Simulation summary

compound, symmetry, functional, calculated electronic band gap [eV], observed
Na4Mg3Sb2O10, #12, r²SCAN, 3.59, -
mercury molybdenum oxide (Hg2Mo2O7), #13, DD-r²SCANH with spin-orbit coupling, 3.67, -
Cs3(HF2)2I, Amm2, DD-r²SCANH with spin-orbit coupling, 6.26, -
sodium lutetium telluride (NaLuTe2), #166, HSE, 1.94, -
Cs2Pa6As9, P-31m, GGA-PBE, 0.00, -
IrTe2 (iridium ditelluride), #12, r²SCAN, 0.00, "band gap 0 eV (a metal, no gap)"
Cd(HF)(AsF6)2, #14, PBE0, 7.64, -
yellow-phase cesium tin iodide, #62, HSE, 2.68, -
intermetallic Sr2Sn, #62, r²SCAN, 0.52, -
Tl2SiP2, Ibam, HSE, 0.00, -
Na2BaMgV2O8, #164, DD-r²SCANH with spin-orbit coupling, 6.85, -
defect chalcopyrite CdAl2Te4, -, HSE, 2.52, -